Simulation summary

| Compound | Space group | Case | Theory | Result | experimental value |
|---|---|---|---|---|---|
| Nb6MoRu | Pmmm | - | DFT-HSE06 | theoretical electronic band gap 0.00 eV | - |
| Ge7C | P-43m | -0.8% (111) biaxial strain | DFT-r2SCAN | cell length a 5.386 Å; mass density 5.533 g cm⁻³; average nearest-neighbor distance 2.221 Å; shortest bond length from Ge to its first coordination sphere 2.103 Å; first-shell Ge bond distance (max.) 2.425 Å; out-of-plane strain normal to (111) 0.332 % | - |
| Co3Ni2Cu2 | R3m | - | DFT-r2SCAN | total magnetic moment per atom 0.96 μ_B/atom | - |
| CaBi2O6 | P-31m | +1% (10-10) biaxial strain | DFT-r2SCAN | electron effective mass 0.37 m_0 | - |
| MoNbAs3 | C2/m | (100)-plane biaxial strain: -2.4%, cell clamped out of plane | DFT-r2SCAN | N(E) within ~0.2 eV of EF 0.453 states/eV per atom; strain energy Es 18.73 meV/atom; ⟨σ∥⟩ (tension positive) -7.168 GPa | - |
| Pt5PbP | P4/mmm | (110)-plane biaxial strain: +2.4%, cell clamped out of plane | r2SCAN+rVV10 | N(E) within ~0.2 eV of EF 0.342 states/eV per atom; strain energy Es 24.95 meV/atom; ⟨σ∥⟩ (tension positive) 9.554 GPa | - |
| NbSn2Se6 | C2/m | under an applied pressure of 1.5 GPa | r2SCAN+D3(BJ) | cell length a 13.56 Å; cell length b 3.675 Å; cell parameter along the c axis 8.967 Å; mass density 6.113 g cm⁻³; average nearest-neighbor distance 2.630 Å; shortest bond length from Nb to its first coordination sphere 2.588 Å | - |
| Ca4Sb2S | I4/mmm | - | AK13 | theoretical electronic band gap 1.82 eV | - |
| Nb3CrAl2C2 | P3m1 | - | rMGGAC | theoretical electronic band gap 0.00 eV | - |
| Ag4Bi3SbO4S4 | I4mm | - | DFT-HSE06 | theoretical lowest direct bandgap 1.702 eV | - |
| Cu4Cd2HfSnS8 | Amm2 | uniaxial [100] strain of +1.6% | DFT-r2SCAN | theoretical electronic band gap 0.67 eV | - |
| Cd2SnZnO4 | Imm2 | - | HSEsol | theoretical lowest direct bandgap 1.811 eV | - |
| RbKCuAs | P21/m | - | DFT-PBEsol | atomic volume 28.5 Å³ per atom | - |
| Ti4Al2CN | P-31m | - | PET-OMat-S (machine-learned potential) | atomic volume 13.6 Å³ per atom | - |
| RuAl5Cu2 | P-6m2 | - | DFT-r2SCAN | N(E) within ~0.2 eV of EF 0.566 states/eV per atom | - |
| 27H-carborundum | - | (0001)-plane biaxial strain: +1%, cell clamped out of plane | DFT-PBEsol | ⟨σ∥⟩ (tension positive) 5.827 GPa | - |
| MgCd6ZnS8 | P-42m | under an applied pressure of 4 GPa | TM | theoretical electronic band gap 1.69 eV | - |
| cytosine monohydrate (C4H7N3O2) | P21/c | - | rVV10 | atomic volume 8.8 Å³ per atom | volume 8.87 Å³/atom (293 K, diffraction) |
| TiAu2Al | P4/mmm | - | WC | total magnetic moment per atom 0.23 μ_B/atom | - |
| SrGa2As2 | R-3m | - | SevenNet-l3i5 (machine-learned potential) | VRH shear modulus G 23.33 GPa; aggregate Young's modulus Y (VRH) 59.77 GPa; elastic stiffness constant C11 81.54 GPa; elastic stiffness constant C12 26.72 GPa; elastic stiffness constant C13 29.48 GPa; elastic stiffness constant C33 74.51 GPa | - |
| BaSr2RuSb2O6 | P3m1 | +2% (0001) biaxial strain | DFT-PBEsol | N(E) within ~0.4 eV of EF 0.388 states/eV per atom; strain energy Es 7.431 meV/atom; ⟨σ∥⟩ (tension positive) 3.791 GPa | - |
| HfOS | P213 | - | TPSS | theoretical electronic band gap 2.93 eV | - |
| pyrite-type platinum diphosphide | Pa-3 | - | DFT-r2SCAN | VRH shear modulus G 133.4 GPa; aggregate Young's modulus Y (VRH) 325.2 GPa; elastic stiffness constant C11 437.7 GPa; elastic stiffness constant C12 69.79 GPa; elastic stiffness constant C44 107.4 GPa | - |
| CsLaCdTe3 | Cmcm | uniaxial [100] strain of +0.75% | PET-OMat-S (machine-learned potential) | atomic volume 42.1 Å³ per atom | unstrained CsLaCdTe3 (Cmcm): volume 39.28 Å³/atom (293 K, diffraction) |